ZrSnS4 (space group P2/m); r2SCAN+rVV10; formation energy -1.09 eV/atom
CsBiO (space group P-3m1); optB86b-vdW; formation energy -0.98 eV/atom
Y2Cu3As4 (space group Cmcm); r2SCAN+rVV10; formation energy -0.82 eV/atom
CoPd7Ga4 (space group Pm); DFT (r2SCAN); formation energy -0.55 eV/atom
GeSbSe4 (space group Cm); r2SCAN+rVV10; formation energy -0.25 eV/atom
InZr2TiN5 (space group Cmc2_1); DFT (r2SCAN); formation energy -1.29 eV/atom
copper aluminate (CuAl2O4) (space group I-4); r2SCAN+U; formation energy -2.49 eV/atom; vs experimental value: CuAl2O4 (Fd-3m): formation enthalpy = -1824 kJ/mol (powder, DSC of the reaction with CO)
sodium bifluoride (NaHF2) (space group R-3m); DFT (r2SCAN); formation energy -2.39 eV/atom; vs experimental value: formation enthalpy = -920.5 kJ/mol (298.15 K, evaluated thermochemical table)
Rh2SbTe6 (space group P-31c), ISPIN = 1; r2SCAN+rVV10; formation energy -0.34 eV/atom
LaCu3AlTc3O12 (space group R-3); hybrid DFT (HSE06); formation energy -1.78 eV/atom
BaVC (space group Cm); DFT (r2SCAN); formation energy -0.34 eV/atom
Rb3TlAt4 (space group R-3m); r2SCAN+rVV10; formation energy -1.27 eV/atom